Simulation summary

intermetallic W4Ni (space group I4/m, No. 87), biaxial ε∥ = -2%, (001) plane / MEAM (force field) (remark: doubtful: it relaxed to a cell whose proportions differ from the given one's by over 8%) / atomic volume: 14.5 A^3/atom
titanium palladium antimonide (Ti2PdSb3) (space group P-4m2, No. 115) / DFT-PBEsol / atomic volume: 19.7 A^3/atom
sodium gallium iodide (Na2GaI3) (space group C2/m, No. 12), C2/m ordering / MACE-MPA-0 (machine-learned potential) / atomic volume: 35.8 A^3/atom
BaSbO3 (space group C2/m, No. 12) / DFT (LDA) / atomic volume: 15.0 A^3/atom
ilmenite-type CaSnO3 / DFT-HSE06 / atomic volume: 13.4 A^3/atom [expt.: volume = 13.29 Å³/atom (diffraction)]
rubidium lithium copper arsenide (RbLiCuAs) (space group P2_1/m, No. 11), biaxial ε∥ = +1%, (001) plane / SevenNet-l3i5 (machine-learned potential) / atomic volume: 26.5 A^3/atom
Ag4Zn2SiGeSe4Te4 (space group C2, No. 5) / DFT-PBEsol / atomic volume: 26.5 A^3/atom
K2VCl3F (space group Immm), no spin / DFT-r2SCAN / atomic volume: 22.2 A^3/atom
intermetallic TaTi (space group P4/nmm, No. 129), biaxial ε∥ = -1.5%, (100) plane / BEEF-vdW / atomic volume: 17.6 A^3/atom
In2GaBSb4 (space group I-42m, No. 121) / PBEsol0 / atomic volume: 27.6 A^3/atom
tantalum titanium phosphide (TaTi3P4) (space group C2, No. 5) / DFT-r2SCAN / atomic volume: 15.6 A^3/atom
intermetallic Nb2Fe2In (space group P4/mbm, No. 127) / DFT-r2SCAN / atomic volume: 15.4 A^3/atom
intermetallic Co2PtCu4Al3 (space group P3m1, No. 156) / DFT-PBEsol / atomic volume: 13.7 A^3/atom
calcium lead chloride (Ca2PbCl6) (space group P-31m, No. 162) / rev-vdW-DF2 / atomic volume: 28.9 A^3/atom
Pb4STe3 (space group P4/mmm, No. 123), under uniaxial strain of -1% in the [001] direction / DFT-r2SCAN / atomic volume: 32.7 A^3/atom
cubic CdSe (space group F-43m, No. 216) / DFT-r2SCAN / atomic volume: 28.9 A^3/atom [expt.: CdSe (P63mc): volume = 28.05 Å³/atom (diffraction)]
Li2HgSiS3Se (space group Cm), Cm order with 67% unlike pairs / DFT-r2SCAN / atomic volume: 21.4 A^3/atom
cesium mercury gallium telluride (CsHg2GaTe4) (space group I222, No. 23) / DFT-HSE06 / atomic volume: 41.1 A^3/atom
strontium lanthanum hafnium oxide (SrLa2HfO6) (space group R-3, No. 148) / DFT-PBEsol / atomic volume: 15.6 A^3/atom
rubidium lead telluride (Rb2PbTe2) (space group Ibam, No. 72), biaxial ε∥ = -0.75%, (001) plane / DFT-r2SCAN / atomic volume: 46.8 A^3/atom
indium tin iodide (In2SnI6) (space group R3, No. 146) / r²SCAN+D3(BJ) / atomic volume: 43.6 A^3/atom
Lu4CO3 (space group Cmmm, No. 65) / DFT-r2SCAN / atomic volume: 13.3 A^3/atom
Fe14AlSi (space group Cmmm) / DFT-HSE06 (remark: doubtful) / atomic volume: 12.5 A^3/atom
SnGeSi6 (space group I-4, No. 82), biaxial ε∥ = +1.2%, (100) plane / DFT-PBEsol / atomic volume: 22.2 A^3/atom
Co2Ga3 (space group P-3m1), +2% uniaxial strain along [0001] / DFT-PBEsol / atomic volume: 13.6 A^3/atom
intermetallic AlMo5 (space group Cmmm, No. 65), biaxial ε∥ = +0.75%, (010) plane / DFT-r2SCAN / atomic volume: 15.6 A^3/atom
CsNbCl6 (space group F-43m) / DFT-r2SCAN / atomic volume: 34.7 A^3/atom
scheelite-type LuVO4 (space group I41/a), -0.8% biaxial strain in the (001) plane / DFT-HSE06 / atomic volume: 11.4 A^3/atom [expt.: unstrained LuVO4 (I41/amd): volume = 12.80 Å³/atom (298 K, diffraction)]
Ga5Al3N5As3 (space group Pm, No. 6) / PET-OMat-S (machine-learned potential) / atomic volume: 15.8 A^3/atom
Hg2GeSe4 (space group I-42m, No. 121) / DFT-r2SCAN / atomic volume: 28.8 A^3/atom [expt.: Hg2GeSe4 (I-4): volume = 25.87 Å³/atom (150 K, diffraction)]
intermetallic SrCu (space group Pm-3m, No. 221) / DFT-HSE06 / atomic volume: 28.2 A^3/atom
platinum copper germanide (Pt3CuGe6) (space group R-3m, No. 166) / DFT-r2SCAN / atomic volume: 17.5 A^3/atom